Calculated properties

r2SCAN+D4 gives SiH₃Cl (Cmc2₁, orthorhombic) a net spin moment of 0.00 Bohr magnetons per atom. HSE06+D3 predicts that CsBi (P212121) has a formation enthalpy of -0.46 eV/atom. r2SCAN predicts that ZnIr (Pm3̄m, cubic) has a bulk modulus of 233 GPa. PBE gives AlSr₂LiO₄ (P2₁/m, monoclinic) a net spin moment of 0.00 Bohr magnetons per atom. PBE gives K₅Te₃ (I4/mcm, tetragonal) an average volume per atom of 42.1 Å³ per atom. In experiments on K5Te3 (I4/m), the volume is 38.71 Å³/atom (diffraction). PBE predicts that CdNiLu₂ (Fm3̄m, cubic) has a formation enthalpy of -0.28 eV/atom. r2SCAN gives OsBaH₈ (I4̄m2, tetragonal) a net spin moment of 0.00 Bohr magnetons per atom. r2SCAN predicts that InCo₂Te₃ (I4̄m2, tetragonal) has a density of 5.86 g/cm^3, a cohesive energy per atom of 3.25 eV/atom and a D(E_F) of 0.24 per eV per atom. r2SCAN+U predicts that VNiO₃ (Cmcm, orthorhombic) has an average volume per atom of 13.7 Å³ per atom. r2SCAN predicts that MgRu2O6 (P312) has an average volume per atom of 10.1 Å³ per atom. r2SCAN predicts that W₂LaSi₂C (P4/mmm, tetragonal) has a formation enthalpy of -0.42 eV/atom. r2SCAN+rVV10 predicts that ordered TlCdI₀.₅Cl₂.₅ (Imm2, orthorhombic) has an average volume per atom of 28.6 Å³ per atom. r2SCAN gives Fe₂CeCP (Cmcm, orthorhombic) a density of 7.09 g/cm^3, an E_compound − E_competing phases of 144 meV atom⁻¹, a cohesive energy per atom of 5.42 eV/atom and a D(E_F) of 0.96 per eV per atom. r2SCAN predicts that Al₅Rb₂Fr₂F₁₉ (P4mm, tetragonal) has a density of 4.57 g/cm^3 and an E_compound − E_competing phases of 47 meV atom⁻¹. r2SCAN+rVV10 gives SnI₂ (Pnma, orthorhombic) an average volume per atom of 39.8 Å³ per atom. r2SCAN predicts that CrO₂ (C2/m, monoclinic) has a calculated band gap of 0.00 eV. DD-r2SCANH with spin-orbit coupling predicts that CaSb₂F₁₂ (R3̄, rhombohedral) has an offset of the lowest direct gap above the band gap computed with DD-r²SCANH of 0.00 eV. HSE06 predicts that AgRhF4 (Cmmm) has a calculated band gap of 2.75 eV. r2SCAN+U predicts that CoSr₂O₄ (C2/m, monoclinic) has an E_compound − E_competing phases of 13 meV atom⁻¹. r2SCAN+U+rVV10 predicts that KNiCl3 (Pnma) has a maximal altermagnetic spin-splitting energy of 0.08 eV, an average altermagnetic spin splitting of 0.009 eV and an energy gain of the most stable altermagnetic configuration over the lowest non-altermagnetic one of 16.1 meV per magnetic atom. PBE gives Tl₃Sb₂Br₉ (P321, trigonal) a formation enthalpy of -0.74 eV/atom. r2SCAN predicts that AlNaF₄ (Cmcm, orthorhombic) has a bulk modulus of 75 GPa. r2SCAN predicts that TaUBiO₆ (Pc, monoclinic) (remark: the magnetic order is undecided) has a maximum local magnetic moment of 1.70 μ_B, a saturation magnetisation μ_0M_s of 0.19 T and an energy by which FM order is favored over the best competing order of 0.0 meV per magnetic atom. r2SCAN predicts that NbTiBaNaO₆ (F4̄3m, cubic) has a calculated band gap of 2.08 eV. r2SCAN+rVV10 gives ordered Rb₀.₅Na₀.₅CuO₂ (P1̄, triclinic) a bulk modulus of 53 GPa. PBE predicts that MnCl₂ (Cm, monoclinic) has a formation enthalpy of -1.08 eV/atom. Measurements on MnCl2 (R-3m) find a formation enthalpy of -481.4 kJ/mol (298 K, quoted from the National Bureau of Standards tables). r2SCAN+rVV10 gives Mn₃CoRbO₈ (R3m, rhombohedral) a maximum local magnetic moment of 2.51 μ_B, a saturation magnetisation μ_0M_s of 0.00 T and an energy by which FM order is favored over the best competing order of -8 meV per magnetic atom. r2SCAN gives ThCoAl (P-62m) an average volume per atom of 18.8 Å³ per atom. r2SCAN gives CaSi2CN2 (Cmc21) a formation enthalpy of -0.96 eV/atom. r2SCAN gives Ba2BeBiN (Cmcm) a net spin moment of 0.00 Bohr magnetons per atom. r2SCAN+rVV10 gives Cs2MgI3Br (Immm) a density of 4.23 g/cm^3, an E_compound − E_competing phases of 21 meV atom⁻¹ and a cohesive energy per atom of 2.97 eV/atom. r2SCAN predicts that TiFeSi (P-62m) has a formation enthalpy of -0.65 eV/atom.